DFT results

PBEsol gives the (100) surface of TiNbO4 [I-4m2] (3.9 Å film) a calculated electronic band gap of 0.00 eV.
HSE06@PBE gives a 2D sheet of matlockite-type CaHBr (3L) a calculated electronic band gap of 5.48 eV.
r2SCAN gives the (010) surface plane of In2AlP2As [No. 44] (t_film = 12.4 Å) a calculated electronic band gap of 1.58 eV.
optB86b-vdW predicts that the (110) surface of B2 AuMg [Pm-3m] (4.6 Å film) has a calculated electronic band gap of 0.00 eV.
LDA gives CuAl3 [No. 12] a calculated electronic band gap of 0.00 eV.
LAK gives the (001) surface plane of NaCl-type CdS (t_film = 5.4 Å) a calculated electronic band gap of 1.62 eV. In the lab, bulk CdS (greenockite, P63mc) shows a band gap of 2.4 eV.
HSE06@PBE gives InAlO3 [Cm] a calculated electronic band gap of 3.62 eV.
HSE06@PBE gives the (100) surface plane of ordered Ga0.2Al0.8P [No. 44] (t_film = 7.7 Å) a calculated electronic band gap of 2.11 eV.
HSE06@PBE predicts that M'-type LuTaO4 has a calculated electronic band gap of 6.00 eV.
optB86b-vdW predicts that ordered TlSe0.75S0.25 [No. 42] has a calculated electronic band gap of 0.21 eV.
PBE predicts that the (100) surface of TiSnO4 [I-4m2] (5.8 Å film) has a calculated electronic band gap of 2.06 eV.
PBE predicts that the (010) surface plane of ordered WGe0.5Si1.5 [No. 38] (t_film = 9.1 Å) has a calculated electronic band gap of 0.00 eV.
vdW-DF-cx predicts that a 2D sheet of NbWTe4 [No. 8] (1-layer) has a calculated electronic band gap of 0.00 eV.
LAK predicts that Sb2Sn2O7 [Fd-3m] has a calculated electronic band gap of 2.58 eV.
rev-vdW-DF2 predicts that CuTe2Cl [P21/c] has a calculated electronic band gap of 0.50 eV. In experiments on it, the optical gap is 1.2 eV (single crystal, 298 K, spectral reflectance).
PBE gives NiTi2 [No. 225] a calculated electronic band gap of 0.00 eV.
PBE0@PBE gives the (110) surface plane of ordered Mg0.5Cd0.5Se [No. 122] (t_film = 10.6 Å) a calculated electronic band gap of 3.52 eV.
PBEsol predicts that the (111) surface of TeS3 [Im-3m] (9.6 Å film) has a calculated electronic band gap of 0.16 eV.
HSE03 predicts that the (0001) surface of trigonal Te [P3121] (6.0 Å film) has a calculated electronic band gap of 0.75 eV. Measurements on bulk Te (P3221) find a band gap of 0.33 eV.
HSE06@PBE predicts that rock-salt LiCl [Fm-3m] has a calculated electronic band gap of 7.57 eV. In experiments on it, the band gap is 9.5 eV (approximate, exciton absorption not clearly separated, optical absorption).
LDA gives the (11-20) surface plane of ordered Hf0.5Zr0.5NiSn [No. 160] (t_film = 4.2 Å) a calculated electronic band gap of 0.28 eV.
PBEsol predicts that the (11-20) surface plane of ZnSiP2 [No. 160] (t_film = 7.5 Å) has a calculated electronic band gap of 0.52 eV. As measured, ZnSiP2 (chalcopyrite, I-42d) has a band gap of 2.1 eV (earlier experiments on single crystals).
PBEsol gives the (110) surface plane of IrTe2 [No. 12] (t_film = 9.3 Å) a calculated electronic band gap of 0.00 eV. Measurements on bulk IrTe2 (C2/m) find a band gap of 0 eV (a metal, no gap).
PBEsol predicts that the (110) surface plane of Hf2Ni3Si4 [No. 64] (t_film = 7.2 Å) has a calculated electronic band gap of 0.00 eV.